First-principles data

LuPb2NbO6 in P4/mmm / DFT (PBE) / volume: 14.7 Å³/atom
In4Te2SeS in P3m1, -1.5% biaxial strain in the (0001) plane / vdW-DF-C09 / volume: 31.0 Å³/atom
PbTe in Fm-3m, at 4 GPa / MACE-MPA-0 (machine-learned potential) / volume: 32.4 Å³/atom; vs expt.: PbTe (Fm-3m) at ambient pressure: volume 33.73 Å³/atom (diffraction)
GeSnS3Se in P3m1, -4.5% biaxial strain in the (0001) plane / PBE+D3(BJ) / volume: 20.3 Å³/atom
RuSi2 in Fm-3m / MACE-MPA-0 (machine-learned potential) / volume: 15.3 Å³/atom
InScY2N4 in R3m / DFT (PBE) / volume: 13.5 Å³/atom
PdCo in Fd-3m / PET-OMat-S (machine-learned potential) / volume: 13.4 Å³/atom
ordered Zr0.25Ti0.75O2 in C2/m, -2% biaxial strain in the (001) plane / DFT-LDA / volume: 10.5 Å³/atom
MnAs2O6 in P-31m / revPBE / volume: 11.2 Å³/atom
TaYO4 in P-4m2, at 9 GPa / r2SCAN+SOC / volume: 10.9 Å³/atom; vs expt.: TaYO4 (P2/c) at ambient pressure: volume 12.25 Å³/atom (diffraction)
CdSSe4 in Pmn21, -0.8% uniaxial strain along [100] / MACE-MPA-0+D3(BJ) (machine-learned potential) / volume: 31.3 Å³/atom
cubic spinel Zn2SiO4 / PET-OMat-S (machine-learned potential) / volume: 10.1 Å³/atom; vs expt.: Zn2SiO4 (R-3): volume 12.52 Å³/atom (diffraction)
V3Te4 in C2/m / PET-OMat-S (machine-learned potential) (remark: doubtful: it relaxed to a cell whose proportions differ from the given one's by over 8%) / volume: 24.1 Å³/atom; vs expt.: volume 22.29 Å³/atom (diffraction)
Co2Ge in Pnma, +2% biaxial strain in the (010) plane / PET-OMat-S (machine-learned potential) / volume: 11.8 Å³/atom
Na2TeCl3Br3 in R3m / DFT (PBEsol) (remark: doubtful) / volume: 31.1 Å³/atom
NbZr in P21/m / DFT (PBE) / volume: 20.4 Å³/atom
Zr2LaNaO6 in Amm2 / DFT (PBE) / volume: 14.3 Å³/atom
trilayer nickelate Ni3La4O8, -1% biaxial strain in the (100) plane / DFT (PBE) / volume: 13.6 Å³/atom; vs expt.: unstrained Ni3La4O8 (I4/mmm): volume 13.72 Å³/atom (diffraction)
ZrCo2Si2 in I4/mmm / DFT (PBE) / volume: 13.5 Å³/atom
Co2Mn in P-3m1 / DFT (PBEsol) / volume: 10.0 Å³/atom
Sn2Cu3Ni3 in R3m, at 20 GPa / MACE-MPA-0 (machine-learned potential) / volume: 12.2 Å³/atom
HfTi2VSe8 in P2 / DFT (PBE) / volume: 24.6 Å³/atom
ordered V5Ge1.5Si1.5 in Fmm2 / DFT (PBE) / volume: 13.5 Å³/atom
ordered Sn0.5Ge0.5O2 in Pmn21 / rigid-ion Morse (force field) / volume: 10.6 Å³/atom